With DFT (PBEsol), we obtain for monoclinic Si4 Ti2 W1 Zr1 (Pm) a volume of 15.0 Å^3/atom.

With vdW-DF-cx, we obtain for tetragonal As2 Cs1 Mg4 P1 (P4/mmm) a θD from the mean sound velocity of 291.2 K.

With r²SCAN+D3(BJ), we obtain for monoclinic Ba1 Cl1 O1 (C2/m) (remark: doubtful) a hole effective mass (harmonic mean over directions) of 5.373 m_0.

Calculations on VGa (Cmcm) (+1.5% biaxial strain in the (001) plane) with CHGNet 0.3.0 (machine-learned potential) yield a volume of 14.4 Å^3/atom.

Calculations on orthorhombic Bi1 I1 Zn1 (Cmcm) with DFT (PBEsol) (remark: doubtful: it includes the strain energy of another functional's geometry) yield a ΔEf of -0.27 eV/atom.

Calculations on chalcopyrite LiGaSe₂ with N12 yield a B0 of 39 GPa.

Calculations on tetragonal Ca2 Ga3 Y1 (P4/mmm) with PET-MAD-S 1.6 (machine-learned potential) yield a B0 of 43 GPa.

With DFT (PBEsol), we obtain for zinc-blende BP (uniaxial [110] strain of +1%) (remark: without LO-TO splitting) a highest Γ-point phonon frequency of 809 cm⁻¹. Experimentally, unstrained BP (zinc blende, F-43m) has a highest zone-centre phonon of 794 cm⁻¹ (300 K, Raman scattering).

Calculations on tetragonal Ag2 Ca1 Ge2 (I4/mmm) (uniaxial [110] strain of +2%, laterally clamped) with revTPSS yield a calculated bandgap energy of 0.00 eV.

With r²SCAN+D3(BJ), we obtain for rhombohedral Cl3 Ge1 H4 N1 (R3) (2 GPa) a volume of 15.5 Å^3/atom.

Calculations on trigonal La1 Mn2 O6 (P3̄1m) with PBEsol+SOC yield a total magnetic moment per atom of 0.56 μ_B/atom.

Calculations on Ti5Ru (Cmmm) with HSE06 hybrid DFT yield a volume of 16.2 Å^3/atom.

Calculations on trigonal Cl6 Na1 Rb1 Te1 (P312) (uniaxial [11̄00] strain of -2.4%) with r²SCAN+D3(BJ) yield a volume of 32.2 Å^3/atom.

Calculations on orthorhombic Cd1 Mg1 O6 Zn4 (Pmm2) with DFT (PBEsol) (remark: doubtful) yield a mean clamped-ion dielectric constant of 5.526, an average κL at 300 K of 13.73 W/m·K, an average κL at 300 K (isotopically pure) of 14.60 W/m·K and a directionally averaged long-wavelength refractive index of 2.351.

With r2SCAN meta-GGA, we obtain for ZrGa2 (P6/mmm) (+3% shear strain between [0001] and [11-20]) a mean nearest-neighbour distance of 2.558 Å, a minimum first-shell coordination distance d_min of Ga of 2.361 Å and a first-shell Ga bond distance (max.) of 2.362 Å.

With DFT (PBEsol), we obtain for tetragonal Ag1 Pd1 Zr1 (P4/nmm) a c33 of 181.1 GPa, a c44 of 68.08 GPa, a free-carrier plasma energy averaged over all directions of 4.012 eV, an intraband plasma energy for polarisation parallel to the basal plane of 4.209 eV, a ħω_p,c of 3.585 eV and a bulk resistivity × MFP, directional mean of 14.17 10⁻¹⁶ Ω m².

With PET-OMAD-S+D3(BJ) (machine-learned potential), we obtain for orthorhombic Cs2 Ga1 H4 In1 (Amm2) a volume of 21.9 Å^3/atom.

With r2SCAN meta-GGA, we obtain for trigonal C5 Si4 Zr1 (P3m1) (keeping the TiSi₄C₅ lattice) (remark: without LO-TO splitting) a highest Γ-point phonon frequency of 967 cm⁻¹.

With SCAN+rVV10, we obtain for tetragonal As1 Ti1 Zr1 (I4/mmm) a volume of 17.5 Å^3/atom.

With r2SCAN meta-GGA, we obtain for orthorhombic As4 Ba1 Co2 Rh2 Sr1 (C222) a mass density of 7.128 g/cm3, a mean nearest-neighbour distance of 2.574 Å, a unit cell dimension a of 5.573 Å, a unit-cell parameter b of 12.71 Å, a c-axis lattice parameter of 5.577 Å and an average nearest-neighbor distance around Sr (CN = 8) of 3.337 Å.

With DFT (PBEsol), we obtain for trigonal Hg3 S1 Se2 (P31m) a softest optical mode frequency at q = 0 (negative if unstable) of 21.30 cm⁻¹.

Calculations on antiperovskite Mg₃NBi with AFQMC yield an atomization energy per atom of 3.102 eV/atom.

With r2SCAN meta-GGA, we obtain for Pb2Si3Ge5 (R3m) a volume of 25.2 Å^3/atom.

With CHGNet 0.3.0 (machine-learned potential), we obtain for CsKH2I4 (I422) (at 0.5 GPa) a softest optical mode frequency at q = 0 (negative if unstable) of -536.9 cm⁻¹.